Computed values

DFT (r2SCAN) run on Al4CoPt2 (space group No. 123) finished: D_calc = 8.888 g cm⁻³, average nearest-neighbor distance = 2.561 Å, a-axis lattice constant = 4.205 Å, c = 5.886 Å, mean Pt-site bond distance (CN = 8) = 2.566 Å
DFT-PBEsol run on L10 NiFe (space group P4/mmm) (remark: not the ground state) finished: D_calc = 8.967 g cm⁻³, average nearest-neighbor distance = 2.455 Å, a-axis lattice constant = 2.455 Å, c = 3.518 Å, mean Ni-site bond distance (CN = 12) = 2.466 Å; vs experimental value: a = 2.533, c = 3.582 Å (diffraction); NiFe (tetrataenite, P4/mmm): density = 8.28 g/cm³
DFT (r2SCAN) run on W2Mo3HfN6 (space group No. 156) finished: D_calc = 12.32 g cm⁻³, average nearest-neighbor distance = 2.184 Å, a-axis lattice constant = 2.879 Å, c = 17.24 Å, mean W-site bond distance (CN = 6) = 2.181 Å
DFT-PBEsol run on Sn2CdPbSe4 (space group No. 66) finished: D_calc = 6.995 g cm⁻³, average nearest-neighbor distance = 2.887 Å, a-axis lattice constant = 8.394 Å, lattice constant b = 11.76 Å, c = 8.398 Å
DFT-PBEsol run on RuNa3F7 (space group No. 8) finished: D_calc = 3.292 g cm⁻³, average nearest-neighbor distance = 1.992 Å, a-axis lattice constant = 7.770 Å, lattice constant b = 7.566 Å, c = 5.925 Å, angle β between the conventional lattice vectors a and c = 118.6 degrees
DFT-PBEsol run on Ni3Co2 (space group No. 71) finished: D_calc = 9.414 g cm⁻³, average nearest-neighbor distance = 2.427 Å, a-axis lattice constant = 2.434 Å, lattice constant b = 3.498 Å, c = 12.18 Å, mean Co-site bond distance (CN = 12) = 2.447 Å; vs experimental value: Co0.4Ni0.6 (alloy, Fm-3m): density = 9 g/cm³ (film, electrodeposited)
hybrid DFT (HSE06) run on Au6PNbS8 (space group No. 115) finished: D_calc = 5.643 g cm⁻³, average nearest-neighbor distance = 2.311 Å, a-axis lattice constant = 8.690 Å, c = 6.087 Å, mean radius of the first coordination shell around the gold site = 2.683 Å
DFT-PBEsol run on Zn7Ti (space group No. 225) finished: D_calc = 7.252 g cm⁻³, average nearest-neighbor distance = 2.735 Å, a-axis lattice constant = 7.736 Å, mean Ti-site bond distance (CN = 12) = 2.735 Å
DFT (r2SCAN) run on ordered CaCuAs0.5Sb0.5 (space group No. 59) finished: D_calc = 5.160 g cm⁻³, average nearest-neighbor distance = 2.654 Å
hybrid DFT (HSE06) run on NaCuC2 (space group P4/mmm) finished: D_calc = 2.584 g cm⁻³, average nearest-neighbor distance = 1.772 Å, a-axis lattice constant = 3.785 Å, c = 4.959 Å, mean Na-site bond distance (CN = 8) = 2.747 Å; vs experimental value: a = 3.766 Å (X-ray powder diffraction)
DFT-PBEsol run on Pd5Mn2Sb (space group I4/mmm) (remark: not the ground state) finished: D_calc = 10.52 g cm⁻³, average nearest-neighbor distance = 2.695 Å, a-axis lattice constant = 4.018 Å, c = 14.93 Å, mean Mn-site bond distance (CN = 12) = 2.715 Å
DFT (r2SCAN) run on Cu2La3O7 (space group No. 139) finished: D_calc = 7.223 g cm⁻³, average nearest-neighbor distance = 2.115 Å, a-axis lattice constant = 3.844 Å, c = 20.41 Å, mean Cu-site bond distance (CN = 6) = 1.981 Å